Formula & Symmetry & Case & measured & Method & Remark & Result \\
\hline
TaBiSe$_{4}$ & Pnna & - & - & B1WC & - & calculated bandgap energy 0.5 eV \\
Pb$_{2}$Co$_{2}$Ir$_{2}$FeMn & P$\bar{4}$m2 & - & - & PET-OMat-S (machine-learned potential) & - & K$_{0}$ 146 GPa \\
GaAuHf & P$\bar{6}$2m & constrained to the HfRhGa lattice & - & DFT-HSE06 & - & calculated bandgap energy 0.0 eV \\
Cd$_{5}$Pb$_{3}$S$_{8}$ & P3m1 & - & - & DFT-PBEsol & - & volume 28 Å³/atom \\
SnSe$_{2}$ & Fd$\bar{3}$m & - & SnSe2 (CdI2 type (C6), P-3m1): band gap = 1.0 eV (indirect) & DFT-HSE06 & - & calculated bandgap energy 1.0 eV \\
Li2GeI4 & I4/mmm & - & - & SCAN & - & reciprocal of the direction-averaged inverse hole effective mass 0.146 m0 \\
ordered Sr$_{0.75}$Ca$_{0.25}$Ag$_{2}$ & C2 & - & - & BEEF-vdW & - & calculated bandgap energy 0.0 eV \\
In$_{3}$YLa$_{2}$Te$_{6}$ & C2/m & - & - & DFT-HSE06 & doubtful & CBM effective mass 0.54 m0 \\
C2H2Cl4 & P21/c & - & - & r2SCAN+D3(BJ) & - & calculated minimum vertical band gap 5.517 eV \\
Al2NP & R3m & at 8 GPa & - & WC & - & calculated bandgap energy 0.0 eV \\
NbSn3S2Se6 & P2/m & - & - & rev-vdW-DF2 & - & density 5.502 g/cm^3; ⟨d$_{NN}$⟩ 2.622 Å; length of lattice vector a 5.986 Å; b 3.712 Å; unit cell dimension c 13.41 Å; ∠(a, c) of the conventional cell 90.09 degrees \\
BaLaFe2O5 & P4/mmm & spins ferromagnetic & - & DFT-PBEsol & - & net magnetic moment μ 0.8 μ_B/atom \\
Zr3B2 & P4/mbm & - & - & DFT-HSE06 & - & electronic DOS in a window of about ±0.2 eV centered on the Fermi energy 0.797 states/eV per atom \\
GaCdSbS & R3m & (11$\bar{2}$0) in-plane biaxial strain of +1.5% & - & DFT-r2SCAN & - & strain energy 3.899 meV/atom; average in-plane stress (tensile positive) 1.648 GPa \\
Zn$_{2}$SiO$_{4}$-II & - & uniaxial [001] strain of -3% & unstrained Zn2SiO4 (willemite, R-3): band gap = 5.4 eV & DFT-PBEsol & - & calculated minimum vertical band gap 2.844 eV \\
C$_{8}$H$_{12}$P$_{4}$ & P$\bar{1}$ & - & - & HSE06+D3 & doubtful & reciprocal of the direction-averaged inverse hole effective mass 1.325 m0 \\
ordered InBr$_{0.8}$I$_{0.2}$ & C2/m & +1.2% shear, axes [001] and [010] & - & WC & - & strain energy 0.241 meV/atom; σ$_{shear}$ 0.183 GPa \\
Mg3ZnPb2S4Se2 & P1 & on the lattice of Mg3ZnCd2S4Se2 & - & DSH & - & calculated minimum vertical band gap 3.190 eV \\
C$_{8}$H$_{6}$BrN & P$\bar{1}$ & - & a = 7.517, b = 7.838, c = 7.943 Å (single crystal, 296 K, single-crystal X-ray diffraction, on the paper's own axes) & HSE06+D3 & - & length of lattice vector a 7.385 Å; b 7.857 Å; unit cell dimension c 8.101 Å; density 1.708 g/cm^3; ⟨d$_{NN}$⟩ 1.201 Å \\
CdAg$_{2}$GeSSe$_{3}$ & Cm & - & - & DFT-r2SCAN & - & volume 26 Å³/atom \\
MnAg3 & I4/mmm & on the lattice of MnPd3 & - & DFT-PBEsol & - & electronic DOS in a window of about ±0.2 eV centered on the Fermi energy 0.570 states/eV per atom; spin polarization P close to the Fermi level -58.20 %; largest on-site spin moment 3.915 Bohr magnetons \\
Sc2AlGaN4 & Pm & at 10 GPa & - & DFT-PBEsol & - & length of lattice vector a 6.111 Å; b 3.380 Å; unit cell dimension c 8.703 Å; density 4.482 g/cm^3; ⟨d$_{NN}$⟩ 1.934 Å; min. N–1NN distance 1.874 Å \\
PbN3Cl & P21/m & - & - & DFT (LDA) & doubtful & reciprocal of the direction-averaged inverse hole effective mass 0.851 m0 \\
In$_{4}$AgNi$_{2}$ & R$\bar{3}$m & - & - & AM05 & - & electronic DOS in a window of about ±0.2 eV centered on the Fermi energy 0.471 states/eV per atom \\